DFT results

monoclinic Rh2NiCu2Al5 in Cm | r²SCAN | average Rh-site bond length (first coordination sphere): 2.625 Å
Cu3Au-type Ni3In, +3% shear strain between [001] and [110] | HSE | theoretical bandgap energy: 0.00 eV [observed: unstrained Ni3In (P63/mmc): band gap 0 eV (a metal, no gap)]
orthorhombic AgCu4NiSn2 in Pmm2, -2% uniaxial strain along [010] | r²SCAN | volume per atom: 14.5 Å^3/atom
tetragonal Hf4CO in I4_1md | GGA-PBEsol | volume per atom: 15.4 Å^3/atom